Cs2TcF6 (P-3m1): calculated and measured properties

Volume
- calculated, PBEsol: 18.31 Å³/atom
- calculated, LDA: 16.74 Å³/atom
- calculated, PET-MAD-S 1.6 (machine-learned potential): 18.57 Å³/atom
- calculated, SevenNet-0 (machine-learned potential): 20.2 Å³/atom
- calculated, PET-OMAD-S (machine-learned potential): 18.43 Å³/atom
- calculated, r2SCAN: 18.69 Å³/atom
- calculated, MACE-MPA-0 (machine-learned potential): 20.41 Å³/atom
- measured: 18.66 Å³/atom (200 K, diffraction)

Lattice constant a
- calculated, r2SCAN: 6.241 Å
- measured: 6.24 Å (200 K, diffraction)

Lattice constant c
- calculated, r2SCAN: 4.953 Å
- measured: 4.98 Å (single crystal, 200 K, single-crystal X-ray diffraction)